## orthorhombic NbTaO$_5$ (Pmc2$_1$)
PBEsol+U results
atomic volume: 17.3 Å³/atom

## monoclinic Sn$_2$Ge$_2$SeTe$_3$ (Cm), +0.8% uniaxial deformation along [001]
r2SCAN results
directional harmonic mean hole mass ⟨1/m$_h$*⟩⁻¹: 0.173 mₑ

## rhombohedral HfSrP$_2$ (R-3m), at 1.5 GPa
SevenNet-l3i5 (machine-learned potential) results
remark: without LO-TO splitting
highest Γ-point phonon frequency: 307 cm^-1

## hexagonal MnNb$_4$S$_8$ (P6$_3$/mmc)
PBE results
remark: not the ground state
net magnetic moment μ: 0.25 Bohr magnetons per atom
measured: net moment = 0.323 μB/atom (at 2 K, by magnetometry, on a single crystal)

## hexagonal GeSiC$_2$ (P-6m2), at 8 GPa
PBE+D3(BJ) results
lattice parameter a: 3.145 Å
mass per unit volume: 4.015 g/cm3
mean nearest-neighbor separation: 1.816 Å
shortest C nearest-neighbour distance: 1.816 Å
maximum distance from C to its first-shell neighbors: 1.816 Å
volume change: -13.54 %

## Bi$_2$ZnS$_4$, sheet
LDA results
ionization potential: 6.42 eV

## monoclinic SrBaSb$_4$O$_{12}$ (P2/m), +1.5% uniaxial deformation along [100]
PBEsol results
electron effective mass m*: 0.41 mₑ

## Ni (Fm-3m)
PBEsol results
elastic Debye temperature θ$_D$: 516.7 K
measured: Debye temperature = 477 K (compiled low-temperature limit)

## tetragonal HfGeZr$_2$Se$_8$ (P-42m)
SevenNet-l3i5 (machine-learned potential) results
remark: without LO-TO splitting
highest Γ-point phonon frequency: 201 cm^-1

## Al3C2Si (P63/mmc), on the lattice of Ti3C2Si
r2SCAN results
average DOS within approximately ±0.4 eV of the Fermi level: 0.350 states/eV per atom

## Pb6S5Te (P3m1)
PBEsol results
directional harmonic mean hole mass ⟨1/m$_h$*⟩⁻¹: 0.317 mₑ

## trigonal MoWSeTe$_3$ (P3m1), +2.4% (0001) biaxial strain
rev-vdW-DF2 results
atomic volume: 25.2 Å³/atom

## trigonal Sr$_2$SbCl (P3m1)
r2SCAN results
electron effective mass m*: 0.34 mₑ

## TiW (Pm-3m)
rSCAN results
average DOS within approximately ±0.2 eV of the Fermi level: 1.643 states/eV per atom
average electron speed at the Fermi level: 4.534 10⁵ m/s

## vacancy-ordered double perovskite Cs2WCl6 (Fm-3m)
r2SCAN results
average DOS within approximately ±0.2 eV of the Fermi level: 1.402 states/eV per atom
shear modulus (VRH average): 6.37 GPa
modulus of elasticity (Hill average): 16.42 GPa
C11: 19.04 GPa
C12: 9.87 GPa
C44: 7.95 GPa

## hexagonal Pd$_4$SiGe (P-6m2)
revPBE results
remark: doubtful: it includes the strain energy of another functional's geometry
ΔH$_f$: -0.38 eV atom⁻¹

## LuAl3O6 (R3)
SevenNet-l3i5 (machine-learned potential) results
remark: without LO-TO splitting
highest Γ-point phonon frequency: 720 cm^-1

## orthorhombic Cu$_2$AgCo (Pmm2), +0.8% uniaxial deformation along [001]
LDA results
net magnetic moment μ: 0.36 Bohr magnetons per atom

## CuCoNi (I4mm)
EAM (force field) results
atomic volume: 11.3 Å³/atom

## tetragonal PdCo$_4$Fe$_5$ (P4/m)
r2SCAN results
average DOS within approximately ±0.2 eV of the Fermi level: 0.683 states/eV per atom
spin polarization around the Fermi energy: -64.40 %
largest on-site spin moment: 3.037 μB

## cubic RhMn$_3$N (Pm-3m), at 12 GPa
r2SCAN results
remark: without LO-TO splitting
highest Γ-point phonon frequency: 638 cm^-1

## rhombohedral In$_3$Ge$_2$ (R-3m)
MACE-MPA-0 (machine-learned potential) results
remark: doubtful: it includes the strain energy of another functional's geometry
ΔH$_f$: 0.17 eV atom⁻¹

## CoFe (Pmm2), -3% biaxial strain in the (001) plane
MACE-MPA-0 (machine-learned potential) results
atomic volume: 11.2 Å³/atom
measured: unstrained CoFe (Pm-3m): volume = 11.66 Å³/atom (diffraction)

## Ge2Al2Se5 (P-3m1)
LDA results
remark: doubtful: it includes the strain energy of another functional's geometry
ΔH$_f$: -0.53 eV atom⁻¹

## tetragonal Ga$_5$PAs$_4$ (I-4), -1.5% (001) biaxial strain
GFN1-xTB (tight binding) results
atomic volume: 23.3 Å³/atom

## rhombohedral AlInO$_3$ (R3m)
PBEsol results
remark: doubtful
directional harmonic mean hole mass ⟨1/m$_h$*⟩⁻¹: 1.512 mₑ

## Cs2LiGaCl6 (P4/mmm)
PBEsol results
ΔH$_f$: -1.65 eV atom⁻¹

## wurtzite ZnS (P6$_3$mc), wurtzite input cell
PET-OMAD-S (machine-learned potential) results
energy relative to the P63mc (form 1) phase: 1.63 meV/atom

## InGaO3 (R3c)
PBEsol results
static dielectric constant: 14.9

## monoclinic ZrHf$_5$N$_6$ (P2/m), +1% uniaxial deformation along [010]
PBEsol results
theoretical band gap: 0.00 eV

## BaPbPI (Pmm2)
TPSS results
theoretical band gap: 0.18 eV

## tetragonal VIrO$_4$ (P-42$_1$m)
PBE results
ΔH$_f$: -1.59 eV atom⁻¹